Formula & Space group & System & Method & Remark & Result & expt. \\
\hline
ScAuGa & P-62m & - & DFT (LDA) & - & density of states within about 0.2 eV of the Fermi level 0.266 states/eV per atom & - \\
Y$_4$CdAuZn$_2$ & Pmm2 & +2.25% biaxial strain in the (100) plane & DFT (r2SCAN) & - & lattice constant a 3.542 Å; lattice constant b 5.218 Å; lattice constant c 10.41 Å; density 6.869 g/cm³; mean distance to the nearest neighbour 3.101 Å; shortest distance from Au to its first shell of neighbours 3.107 Å & - \\
SnGe$_{11}$Si$_2$ & R3m & - & DFT-PBEsol & - & volume 23.2 Å³/atom & - \\
C6H18B3Cl6N3Ge3 & R3c & on the lattice of C6H18B3Cl6N3Si3 & TM & - & calculated smallest direct gap 4.894 eV & - \\
SnTe$_3$ & P4/nmm & - & PET-OMat-S (machine-learned potential) & - & volume 32.8 Å³/atom & - \\
FeB & Cmcm & +1.5% uniaxial strain along [010], other dimensions held & r2SCAN-L & - & density of states within about 0.2 eV of the Fermi level 0.699 states/eV per atom; mean Fermi velocity 3.033 10⁵ m/s; spin polarisation near the Fermi level -43.18 %; largest spin moment on one atom 1.556 μB & unstrained FeB (Pnma): ordered moment = 1.1 μB (for Fe, 4 K, magnetisation) \\
Co$_2$B & P6$_3$/mmc & - & MACE-MPA-0 (machine-learned potential) & without LO-TO splitting & highest zone-center phonon frequency 616 cm-1 & - \\
Co$_2$Ru$_4$Ni$_6$Cu$_3$ & C2/m & -1.5% uniaxial strain along [010] & PBEsol+DMFT & - & largest lasting moment of a d shell in the paramagnet 0.464 μB; largest instantaneous moment of a d shell 1.552 μB; mass enhancement of the quasiparticles 1.663 & - \\
Sr$_2$TaNbN$_2$O$_4$ & P4cc & - & hybrid DFT (HSE06) & - & calculated smallest direct gap 2.796 eV & - \\
Rb$_2$TeO$_2$F$_4$ & I4/m & -1.5% uniaxial strain along [100] & hybrid DFT (HSE06) & - & volume 19.9 Å³/atom & - \\
Cd$_4$ZnO$_5$ & R3m & - & PBEsol+D3 & - & formation energy -1.22 eV/atom & - \\
Cs$_2$KTbCl$_6$ & Fm$\bar{3}$m & - & DFT-PBEsol & - & lattice constant a 11.11 Å; density 3.277 g/cm³; mean distance to the nearest neighbour 2.910 Å & a = 11.129 Å (powder X-ray diffraction) \\